cubic Ag2S (disilver sulfide) (space group Fm-3m, No. 225) / PBE+D3 / volume per atom: 19.5 Å³/atom [measured: Ag2S (P21/c): volume 18.95 Å³/atom (diffraction)]
orthorhombic ScPb2TaO6 (space group Pmm2, No. 25) / SevenNet-0 (machine-learned potential) / formation enthalpy: -2.39 eV per atom
AgPd6AuSn4 (space group C2/m) / PET-OMAD-S (machine-learned potential) (remark: without LO-TO splitting) / highest optical phonon frequency at Γ: 187 cm-1
rhombohedral Pb5Sb (space group R32, No. 155) / DFT (PBEsol) / volume per atom: 29.4 Å³/atom
rhombohedral Pb2ZrSnO6 (space group R3m, No. 160), at 5 GPa / DFT-LDA / hole conductivity effective mass (directional harmonic mean): 0.713 m₀
tetragonal Hf2ZrTiO8 (space group I-42m, No. 121) / DFT (PBE) / theoretical Eg (direct): 3.452 eV
orthorhombic ordered Ga0.8Al0.2P (space group Imm2, No. 44), -3.6% biaxial strain in the (001) plane / HSE06@PBE / theoretical Eg: 1.91 eV
rhombohedral GaAlNSb (space group R3m, No. 160) / PET-MAD-S 1.6 (machine-learned potential) (remark: doubtful: it includes the strain energy of another functional's geometry) / formation enthalpy: -0.13 eV per atom
Pb2HfTiO6 (space group P4mm) / SevenNet-0 (machine-learned potential) / volume per atom: 13.9 Å³/atom
trigonal Hf2TiS3Se3 (space group P3m1, No. 156) / rSCAN (remark: doubtful: it includes the strain energy of another functional's geometry) / formation enthalpy: -1.57 eV per atom
Pd2AuIn (space group Fm-3m), at 2.5 GPa / DFT-LDA / theoretical Eg: 0.00 eV
orthorhombic strontium tin oxide (space group Pnma, No. 62) / DFT (PBE) / lattice parameter a: 5.813 angstrom / b lattice parameter: 8.181 angstrom / c lattice constant: 5.777 angstrom / density: 6.149 g cm⁻³ / mean NN distance: 2.178 angstrom / shortest Sr–neighbor distance in the first coordination shell: 2.516 angstrom [measured: a = 4.033 Å (perovskite, on the paper's own axes), density 6.56 g/cm³ (orthorhombic, powder, X-ray density)]